formula	space group	system	theory	remark	result	measured
La2Ti2O7	P21	-	vdW-DF2	-	computed lowest direct bandgap 2.89 eV	band gap = 3.8 eV (monoclinic perovskite)
Cd2SnO4	Pbam	-	HSE06+D3	-	volume per atom 12.3 Å³ per atom	volume = 12.51 Å³/atom (diffraction)
Zn2MoO4(SeO3)	P21	on the r2SCAN structure	LC-ωPBE	-	computed lowest direct bandgap 10.78 eV	-
rock-salt SmTe	Fm-3m	4f electrons in the valence	PBE+U	-	net magnetization 3.00 μB/atom	-
cubic BaSnO3	Pm-3m	-	HSE06	-	ΔE_f -2.25 eV/atom	-
Sr2CuO2Br2	I4/mmm	-	HSEsol	-	volume per atom 19.5 Å³ per atom	volume = 19.50 Å³/atom (diffraction)
Pb2NbO2(SeO3)2Cl	P21	-	B3LYP	it relaxed far from the starting structure	volume per atom 18.1 Å³ per atom	volume = 16.40 Å³/atom (293 K, diffraction)
hematite (iron(III) oxide)	-	-	PBE+U	-	elastic stiffness c33 276 GPa; elastic stiffness c44 73.0 GPa; elastic stiffness c66 82.1 GPa	C33 = 299.2 GPa (single crystal, 298 K, ultrasonic), C44 = 85.69 GPa (hematite, single crystal, 298 K), C66 = 93.5 GPa (hematite, single crystal)
β-potassium chromate(VI)	-	-	HSE06	-	computed bandgap energy 4.67 eV	-
CsErZnSe3	Cmcm	-	B3LYP	-	ΔE_f -1.65 eV/atom	-
lithium calcium aluminum fluoride	P-31c	-	MS2	-	lattice constant a 4.991 Å; c 9.678 Å	a = 4.996, c = 9.636 Å (LiCaAlF6 type)
rock salt yttrium monosulfide	-	-	B3LYP	-	polycrystalline shear modulus G 38.8 GPa; tensile modulus (isotropic) 102 GPa; ν (polycrystalline) 0.317; elastic stiffness c11 211 GPa; elastic stiffness c12 33.7 GPa; elastic stiffness c13 33.7 GPa	shear modulus = 48.9 GPa (from the elastic constants, on a single crystal), Young's modulus = 125.5 GPa (single crystal, isotropic average of ultrasonic single-crystal elastic constants), Poisson's ratio = 0.284 (NaCl type, polycrystal), C11 = 250 GPa, C12 = 20 GPa
half-Heusler lithium zinc phosphide	-	r²SCAN-relaxed geometry	r2SCAN with independent particles and HSE06's gap, where absorption reaches 1 per μm	by direct transitions alone, 0.73 eV above the indirect gap	computed optical bandgap 2.62 eV	band gap = 2.04 eV (half-Heusler)
samarium orthoaluminate perovskite	-	-	PBE0	-	lattice constant a 5.298 Å; cell length b 7.461 Å; c 5.272 Å	a = 5.29, b = 7.474, c = 5.291 Å (diffraction, on the paper's own axes)
Na3MoO4Cl	P4/nmm	-	LDA	-	computed bandgap energy 4.35 eV	-
In4(P2S6)3	P21/c	structure relaxed with r2SCAN+rVV10	G0W0 from r2SCAN	-	computed bandgap energy 2.89 eV	-
full-Heusler Co2MnSn	-	-	BEEF-vdW	-	ΔE_f -0.12 eV/atom	formation enthalpy = -62.41 kJ/mol (powder, 298 K, high-temperature direct synthesis calorimetry)
ZrAu2	I4/mmm	-	PBEsol	-	c 8.733 Å	a = 3.544, c = 8.732 Å (MoSi2 type)
pyrite-type osmium ditelluride	-	-	rev-vdW-DF2	-	lattice constant a 6.451 Å	a = 6.397 Å (pyrite)
platinum diselenide	P-3m1	-	HSEsol	the highest polar mode's	ω_TO(Γ) 245 cm-1	-
rock salt tin(II) telluride	Fm-3m	-	r2SCAN	-	computed lowest direct bandgap 0.10 eV	band gap = 0.3 eV (NaCl type)
hexagonal MnPtGa	P63/mmc	-	r2SCANh	-	volume per atom 15.3 Å³ per atom	volume = 15.08 Å³/atom (diffraction)
zincochromite (zinc chromite)	-	-	revPBE	-	electronic part of the relative permittivity (ε_el) 5.91	-
Ag6Mo10O33	P-1	-	PBEsol	it relaxed far from the starting structure	lattice constant a 7.498 Å; cell length b 8.673 Å; c 11.444 Å; interaxial angle alpha 73.64 deg; angle β between lattice vectors a and c 75.44 deg; lattice angle γ 72.63 deg	-
γ-silver(I) iodide	-	-	revPBE+D3	-	lattice constant a 6.479 Å	a = 6.47 Å (cF8)
mercury chromium selenide	Fd-3m	-	BLYP	-	lattice constant a 11.122 Å	a = 10.743 Å (spinel)
praseodymium calcium oxyborate	Cm	-	revPBE	-	electronic part of the relative permittivity (ε_el) 3.17	-
rock salt lithium fluoride	-	-	LDA	-	ΔE_f -3.18 eV/atom	formation enthalpy = -616 kJ/mol (298 K)
Nd3Ga3Ge2O10S3	P-62c	-	PBE0	-	ΔE_f -2.26 eV/atom	-
trirutile cobalt tantalate	-	-	PBE+U	-	computed lowest direct bandgap 2.95 eV	band gap = 3.22 eV (trirutile, powder, UV-Vis diffuse reflectance)
terbium vanadate	I41/amd	-	SCAN	4f levels left out	computed bandgap energy 3.34 eV	-
C15 yttrium dialuminide	-	-	LAK	-	ΔE_f -0.57 eV/atom	formation enthalpy = -151 kJ/mol (298 K)